First-principles data

SCAN gives GeTiO3 (space group Pm-3m) (remark: without LO-TO splitting) a highest Γ-point phonon frequency of 577 cm-1.
HSE06@PBE gives PbSeO<sub>4</sub> (space group C2/c, monoclinic) a calculated smallest direct gap of 4.753 eV. Measurements on PbSeO4 (P21/c) find a band gap of 4.3 eV (powder, diffuse reflectance).
DFT-LDA gives ordered AlTe<sub>0.5</sub>Se<sub>0.25</sub>S<sub>0.25</sub> (space group P3m1, trigonal) a cell volume per atom of 26.1 Å^3/atom.
GFN1-xTB (tight binding) predicts that CSi<sub>5</sub>N<sub>8</sub> (space group F-43m, cubic) has a min. optical phonon freq. at Γ (imag. as negative) of 299.3 cm-1.
GGA-PBE predicts that ordered Mg<sub>0.75</sub>Zn<sub>0.25</sub>O (space group Pm-3m, cubic) (-1.6% (001) biaxial strain) has a cell volume per atom of 9.6 Å^3/atom.
DFT-LDA gives ordered W<sub>0.5</sub>Mo<sub>0.5</sub>S<sub>0.75</sub>Se<sub>1.25</sub> (space group P3m1, trigonal) a cell volume per atom of 18.6 Å^3/atom.
r²SCAN+rVV10 predicts that Nb2VRe (space group P2/m) (-1% uniaxial strain along [010]) has a N(E) within ~0.2 eV of E<sub>F</sub> of 0.729 states/eV per atom and an average band velocity magnitude at E<sub>F</sub> of 5.274 10⁵ m/s.
GGA-PBE gives ScGa<sub>3</sub>O<sub>6</sub> (space group R-3, rhombohedral) (R-3-type order, 50% pairs of dissimilar atoms) a cell volume per atom of 10.5 Å^3/atom.
GGA-PBE predicts that AuAg2In (space group P3m1) has an enthalpy of formation of 0.00 eV atom⁻¹.
GGA-PBEsol gives Mn<sub>2</sub>CsP<sub>2</sub> (space group I4/mmm, tetragonal) (remark: doubtful: the run may have ended in a false, metastable or unconverged electronic or spin state) a N(E) within ~0.2 eV of E<sub>F</sub> of 0.683 states/eV per atom, a spin polarisation near the Fermi level of -67.04 % and a maximum site-projected spin moment of 1.689 μB. In the lab, it shows an ordered moment of 2.94 μB (for Mn, at 3.5 K, by neutron diffraction, on a powder).
GGA-PBEsol gives ordered In<sub>0.5</sub>Al<sub>0.5</sub>N (space group P3m1, trigonal) (remark: doubtful) a total (electronic + ionic) dielectric constant of 10.9.
GW (G0W0 from PBEsol) gives GaAlAsSb (space group R3m) a calculated smallest direct gap of 1.108 eV.
GGA-PBEsol gives ordered Ca<sub>0.5</sub>Sr<sub>0.5</sub>HfO<sub>3</sub> (space group P4/mmm, tetragonal) a cell volume per atom of 13.6 Å^3/atom.
GGA-PBE predicts that Mn<sub>2</sub>Ba<sub>2</sub>Sb<sub>2</sub>O (space group P6<sub>3</sub>/mmc, hexagonal) (ε_[0001] = -1%, uniaxial) has a magnetic moment per atom of 1.39 μ_B/atom.
AM05 predicts that CrNbN2 (space group Fd-3m) has a calculated band gap of 0.00 eV.
DFT-LDA gives CSi11 (space group C222) a N(E) within ~0.4 eV of E<sub>F</sub> of 0.348 states/eV per atom.
PET-OMat-S (machine-learned potential) gives CoAg<sub>2</sub>Sb (space group Fm-3m, cubic) (remark: not the ground state) a cell volume per atom of 18.3 Å^3/atom.
LAK gives Sn<sub>3</sub>Cu<sub>2</sub>Ag<sub>10</sub>Sb (space group Pm, monoclinic) a calculated band gap of 0.00 eV.
MS2 predicts that VTiSi<sub>4</sub> (space group Amm2, orthorhombic) has a N(E) within ~0.2 eV of E<sub>F</sub> of 0.457 states/eV per atom.
GGA-PBEsol gives an isolated sheet of InCl<sub>3</sub> a min. optical phonon freq. at Γ (imag. as negative) of 68.06 cm-1.
PBE+D3(BJ) gives VMoS<sub>3</sub>Te (space group Pmn2<sub>1</sub>, orthorhombic) a cell volume per atom of 18.5 Å^3/atom.
GGA-PBEsol predicts that NbInBa<sub>2</sub>O<sub>6</sub> (space group Fm-3m, cubic) has a ρ of 6.796 g/cm³, an average nearest-neighbour interatomic distance of 2.187 Å, a length of lattice vector a of 8.268 Å and a mean In-site bond distance (CN = 6) of 2.153 Å. When NbInBa2O6 (Fm-3m) is measured, a = 8.282 Å (diffraction).
revPBE predicts that SnGaMn<sub>6</sub> (space group P-6m2, hexagonal) (remark: doubtful: it includes the strain energy of another functional's geometry) has an enthalpy of formation of 0.13 eV atom⁻¹.
GGA-PBE gives ordered Sn<sub>0.25</sub>Si<sub>0.75</sub>O<sub>2</sub> (space group C2, monoclinic) a ρ of 2.796 g/cm³, an average nearest-neighbour interatomic distance of 1.657 Å, a length of lattice vector a of 7.332 Å, a b-axis lattice constant of 7.302 Å, a unit-cell parameter c of 7.342 Å and a β angle of the conventional unit cell of 90.44 °.